Computed values

ScGe2SbTe5 (P3m1, #156), Ti-on-Sc substitution, sublattice concentration 1/4; rev-vdW-DF2; cell parameter a: 4.196 Å; unit-cell parameter c: 17.05 Å; doped-site bond distance d_avg, averaged over the 6 nearest neighbours: 2.868 Å; relative change in mean atomic volume: -0.927 %
K2NaCl3 (I4/mmm); GGA-PBE; cell parameter a: 4.397 Å; unit-cell parameter c: 18.38 Å; calculated density: 1.940 g/cm^3; average nearest-neighbor distance: 2.976 Å; smallest interatomic separation: 2.909 Å
Mg16In2Al3Sn3 (C2, #5), two solute atoms near each other; GGA-PBE; cell parameter a: 12.11 Å; cell parameter along the b axis: 10.91 Å; unit-cell parameter c: 8.160 Å; minimum distance between the two indium atoms: 3.240 Å
cubic molybdic anhydride, vanadium-on-Mo substitution, sublattice concentration 1/8; GGA-PBEsol; cell parameter a: 3.774 Å; doped-site bond distance d_avg, averaged over the 6 nearest neighbours: 1.873 Å; relative change in mean atomic volume: -1.061 %
2H-moly disulfide (P6_3/mmc, #194), As-on-S substitution, (0001)-oriented, in-plane biaxial strain of +0.75%, 1 of 16 sites doped; PBE+D3(BJ); cell parameter a: 3.173 Å; unit-cell parameter c: 11.91 Å; doped-site bond distance d_avg, averaged over the 3 nearest neighbours: 2.526 Å; relative change in mean atomic volume: -1.275 %
Ca4SiGe (P4/mmm, #123); GGA-PBEsol; cell parameter a: 5.029 Å; unit-cell parameter c: 7.113 Å
Ba2NaOsO6 (Fm-3m); GGA-PBE; cell parameter a: 8.356 Å [expt.: a = 8.261 Å (90 K, time-of-flight neutron powder diffraction)]
In2GaAl3N6 (P3m1, #156), Se-on-N substitution (site 6 of 6), with 4.17% selenium; DFT-LDA; cell parameter a: 3.041 Å; unit-cell parameter c: 15.17 Å; doped-site bond distance d_avg, averaged over the 6 nearest neighbours: 2.404 Å; relative change in mean atomic volume: 4.557 %
Rb2Pt3S4 (Fmmm, #69), Ba-on-Rb substitution, sublattice concentration 1/8; GGA-PBEsol; cell parameter a: 6.376 Å; cell parameter along the b axis: 10.77 Å; unit-cell parameter c: 12.76 Å; doped-site bond distance d_avg, averaged over the 18 nearest neighbours: 3.740 Å; relative change in mean atomic volume: -1.337 %
Zr3CN2 (P-3m1, #164); GGA-PBEsol; cell parameter a: 3.252 Å; unit-cell parameter c: 7.937 Å
TeSe (P2, #3), Sb-on-Te substitution (next to 2 Se), with 8.33% antimony; r²SCAN+D3(BJ); cell parameter a: 5.474 Å; cell parameter along the b axis: 4.344 Å; unit-cell parameter c: 7.671 Å; doped-site bond distance d_avg, averaged over the 2 nearest neighbours: 2.671 Å; relative change in mean atomic volume: -1.841 %
Pd3Cu (I4/mmm, #139); GGA-PBEsol; cell parameter a: 3.790 Å; unit-cell parameter c: 7.708 Å
Pt3S4Se2 (P-3m1, #164); rVV10; cell parameter a: 3.686 Å; unit-cell parameter c: 15.35 Å
SiGe3N4O2 (P1, #1); GGA-PBE; cell parameter a: 5.103 Å; cell parameter along the b axis: 5.474 Å; unit-cell parameter c: 5.481 Å
CaTaFe4 (F-43m, #216), Hf-on-Ta substitution, sublattice concentration 1/4; GGA-PBEsol; cell parameter a: 6.902 Å; doped-site bond distance d_avg, averaged over the 16 nearest neighbours: 2.912 Å; relative change in mean atomic volume: 0.690 %
SrPbTi2O6 (Pmm2, #25); GGA-PBEsol; cell parameter a: 3.886 Å; cell parameter along the b axis: 7.786 Å; unit-cell parameter c: 4.005 Å